| compound | symmetry | functional | smallest direct gap from quasiparticle self-consistent GW [eV] | measured |
|---|---|---|---|---|
| LaOSe | Cmce, #64 | QSGW | 3.01 | - |
| CsAgHfSe3 | P21/m, #11 | QSGW | 2.08 | - |
| alpha-PbO | - | QSGW | 4.42 | smallest direct gap 2.84 eV (300 K, optical absorption) |